First-principles data

compound	symmetry	system	theory	remark	theoretical band gap [eV]	lab value
monoclinic HfSnO4	P2/c	-	DFT (PBE)	-	3.18	-
tetragonal Cs5Cl4I	P4/mmm	-	TPSS	-	4.54	-
rhombohedral ScInN2	R-3m	under uniaxial strain of +1.5% in the [1-100] direction	HSE06+D3(BJ)	-	2.96	-
Zr3S2Se4	P-3m1	-	DFT-LDA	-	0.20	-
monoclinic VBrCl	Cm	under uniaxial strain of +0.5% in the [100] direction	optB88-vdW	doubtful: the k-points may have missed a band edge, or a crossing of bands	1.28	-
hexagonal BeAu2SiC2	P-6m2	at the lattice parameters of BeAg2SiC2	rev-vdW-DF2	-	0.00	-
cubic BaSrMgTeO6	F-43m	-	DFT (PBEsol)	-	2.27	-
orthorhombic Ga4Al2P5As	Pmm2	-	PBE0@PBE	-	2.75	-
cubic SrLaFeTiO6	F-43m	under uniaxial strain of +0.75% in the [111] direction	DFT (PBEsol)	-	0.00	-
orthorhombic Li2GeO3 (lithium metagermanate)	Cmc21	(010)-plane biaxial strain: +1%, cell clamped out of plane	HSE06@PBE	-	5.32	unstrained Li2GeO3 (Cmc21): optical gap = 6.0 eV
trigonal Mo2Se3Te	P3m1	-2.4% isotropic strain within the (0001) plane	GW (G0W0 from LDA)	-	0.98	Mo2Se3Te (alloy, P63/mmc): optical gap = 1.42 eV (1 layer, photoluminescence peak)
Hf2ZrTiS8	P-42m	-	HSE06 hybrid DFT	-	1.53	-
orthorhombic PbZrO3 (lead zirconate)	Pnma	-	HSE06@PBE	-	3.79	-
rhombohedral Sb10Te3	R-3m	+3% isotropic strain within the (0001) plane	LAK	-	0.00	-
hexagonal W2TaN3	P-6m2	-	DFT-LDA	-	0.00	-
orthorhombic MnAl6	-	-	rSCAN	-	0.00	band gap = 0 eV (metallic, no gap)
PbGeHf2O6	P4/mmm	-	PBE0@PBE	-	3.84	-
Be2RuPt	P4/mmm	at 2 GPa	PW91	-	0.00	-
orthorhombic CuBiSeCl2	Cmcm	+2.4% isotropic strain within the (001) plane	rev-vdW-DF2	-	0.69	unstrained CuBiSeCl2 (Pnma): band gap = 1.33 eV (powder, 300 K, diffuse reflectance)
2H-SiGe	-	-	GW (G0W0 from PBE)	-	0.92	Si0.5Ge0.5 (alloy, amorphous): optical gap = 1.43 eV (film, hydrogenated a-Si,Ge:H, about 50 at.% Ge, magnetron sputtered, Tauc plot)
Bi4PO4I	C2/m	-	DFT-LDA	-	0.25	-
tetragonal Sr2FeNbO6 (strontium iron niobate)	P4/mmm	-	DFT-LDA	not the ground state	0.00	Sr2FeNbO6 (cubic double perovskite, Fm-3m): band gap = 2.06 eV
WPCl	-	sheet, +1% biaxial strain in its plane	rSCAN	-	0.84	-
orthorhombic MnFe2NiB2	Fmm2	+3.6% [100]/[010] shear strain	DFT (PBEsol)	-	0.00	-
trigonal K3NaSe2O8	-	under uniaxial strain of +1.5% in the [1-100] direction	HSE06@PBE	-	5.95	-
GeSc2Te4	-	sheet	WC	-	0.71	-
monoclinic K2Sn2Se5	C2/c	+1% isotropic strain within the (010) plane	PBE0@PBE	-	2.24	-
monoclinic GeSiS2Se2	C2	under uniaxial strain of +1% in the [001] direction, other dimensions fixed	HSE06@PBE	-	2.54	-
ZrNBr	-	sheet, +2% biaxial strain in its plane	DFT (PBEsol)	-	1.59	-
monoclinic WMo2S6	Cm	under uniaxial strain of -1.5% in the [010] direction	HSE06@PBE	-	1.32	-
InBNP	P3m1	-2.4% biaxial strain in the (0001) plane	HSE06 hybrid DFT	-	0.59	-
wurtzite aluminum nitride	P63mc	-	HSE06@PBE	-	5.38	band gap = 6.2 eV (wurtzite, 300 K, direct)